Simulation summary

* NiAs-type CrSb (P63/mmc), +2.4% biaxial strain in the (10-10) plane: PBEsol net magnetization 1.36 μ_B/atom
* Gd3GaP3 (Pnma): PBE+U net magnetization 3.12 μ_B/atom
* B2 cobalt monosilicide: PBEsol net magnetization 0.26 μ_B/atom
* MgNiCo4O8 (F-43m): SCAN net magnetization 0.14 μ_B/atom
* dimanganese trioxide (Mn2O3) (Cmcm): PW91 net magnetization 1.41 μ_B/atom
* Fe3Sn (Fm-3m), spins ferromagnetic: PBEsol net magnetization 1.55 μ_B/atom [experiment: Fe3Sn (P63/mmc): saturation moment per atom 1.7 μB (single crystal, 2 K, SQUID magnetometry)]
* manganese monosulfide (MnS) (P6_3/mmc), at 10 gigapascals: PBE net magnetization 0.00 μ_B/atom
* Mn2NiGaN (P4/mmm), sheared by +5.4% between the [001] and [100] axes: r2SCAN net magnetization 1.08 μ_B/atom
* BaMnAs (P2_12_12_1): PBE net magnetization 0.00 μ_B/atom
* Fe6NiPt (P4/mmm): PBEsol net magnetization 2.11 μ_B/atom
* NaCoTiO4 (Pnma): PBE+U net magnetization 0.00 μ_B/atom
* MnMgSe2 (R3m): PBEsol (remark: not the ground state) net magnetization 1.25 μ_B/atom
* VRuB (Pmma): PBE net magnetization 0.00 μ_B/atom
* Ti4Rh5Ni (P4/mmm): r2SCAN net magnetization 0.06 μ_B/atom
* Sr2MnFeO6 (P4/mmm), -0.8% (100) biaxial strain: PBEsol net magnetization 0.66 μ_B/atom
* SrAuMnAs2 (I-4m2): r2SCAN net magnetization 0.83 μ_B/atom
* Cs3V2F9 (P63/mmc): PBE+U net magnetization 0.29 μ_B/atom
* PtReSe4 (P3m1), at 4.5 gigapascals: rev-vdW-DF2 net magnetization 0.15 μ_B/atom
* magnesium ferrite (MgFe2O4) (I4_1/amd), -0.8% axial strain in the [100] direction: WC net magnetization 0.00 μ_B/atom [experiment: unstrained MgFe2O4 (alloy, Fd-3m): saturation moment per atom 0.1668 μB (10 K, magnetometry to 90 kOe)]
* Li2MnSi2O6 (C2/c): r2SCAN net magnetization 0.46 μ_B/atom
* MoTiTe4 (P4/mmm): vdW-DF-cx net magnetization 0.36 μ_B/atom
* FePtNi (Imm2): BLYP net magnetization 1.30 μ_B/atom
* Ru2CoNi (P-6m2), fixed Ru2PtNi cell: LDA net magnetization 0.20 μ_B/atom
* Gd2RhGa8 (P4/mmm): PBE+U net magnetization 0.00 μ_B/atom